| compound | symmetry | case | theory | remark | result | experiment |
|---|---|---|---|---|---|---|
| ordered Sn0.5Si0.5C | P63mc | - | HSE06@PBE | - | calculated bandgap energy 2.44 eV | - |
| Mg2ZnO3 | P63mc | - | HSE06@PBE | - | calculated bandgap energy 4.03 eV | - |
| SbBiSe2Te | - | isolated sheet | DFT-LDA | - | calculated bandgap energy 0.75 eV | - |
| L10 PtZn | P4/mmm | - | DFT (PBEsol) | - | bulk modulus K 204 GPa | - |
| In3P2As | Pmm2 | -1% equibiaxial strain in (001) | GFN1-xTB (tight binding) | - | atomic volume 26.8 Å³/atom | - |
| ordered Si0.125Ge0.875 | Cm | - | r2SCAN meta-GGA | - | shortest center-to-vertex distance in the Ge coordination polyhedron 2.407 Å; maximum first-shell Ge–neighbour separation r_max 2.469 Å | - |
| MnSiN2 (manganese silicon nitride) | Pna21 | in the ferromagnetic phase | HSE06 hybrid DFT | - | largest single-site spin moment (m_max) 4.094 Bohr magnetons | - |
| Fe2Co3PdNi2 | Pmm2 | - | WC | - | magnetic moment per atom 1.51 Bohr magnetons per atom | - |
| SbBPAs | R3m | - | MACE-MPA-0 (machine-learned potential) | - | atomic volume 20.4 Å³/atom | - |
| cubic barium zirconium oxide | Pm-3m | initial structure: P4mm | DFT-LDA | - | relative energy E_rel (reference: Pm-3m structure) 0.00 meV/atom; isotropic Poisson ratio (VRH) 0.252; polycrystalline longitudinal sound velocity 6.994 km/s; shear sound speed (polycrystalline) 4.025 km/s; elastic Debye temperature θD 547.9 K | Poisson's ratio 0.237 (polycrystal, 96% dense, 298 K), Debye temperature 544 K (from elastic constants, ultrasonic pulse echo) |
| SiO2 (silicon(IV) oxide) | Fddd | +1% uniaxial strain parallel to [100] | PBE0 | - | calculated minimum direct energy gap 8.245 eV | unstrained SiO2 (P42/mnm): optical gap 8.75 eV (single crystal, 290 K, optical absorption threshold) |
| FeCoPtNi | Pmmm | - | DFT-LDA | doubtful: it includes the strain energy of another functional's geometry | enthalpy of formation -0.10 eV atom⁻¹ | - |